When a (112̄0) slab of CaGeO₃ (space group R3̄, no. 148) (7.7 Å thick) is calculated with SevenNet-l3i5+D3(BJ) (machine-learned potential), the E_surf is 1.06 J/m².

We ran PET-OMat-S (machine-learned potential) on D024 ZrPd₃ and found that its volume is 16.3 Å^3/atom. When ZrPd3 (P63/mmc) is measured, the volume is 15.74 Å³/atom (diffraction).

We ran vdW-DF-cx on Ga₁₃Si₂Al₅B₅As₂₅ (space group P1, no. 1) (well-separated dopants) (remark: doubtful: it includes the strain energy of another functional's geometry) and found that its pair binding energy (negative = bound) is 0.242 eV.

We ran DFT-PBEsol on Ni at the Al position (Ni_Al) (next to 9 Al and 5 Ru) in Ru₂Al₃ (space group I4/mmm, no. 139) (1/27 substitution) and found that its density of states within about 0.4 eV of the Fermi energy is 0.473 states/eV per atom.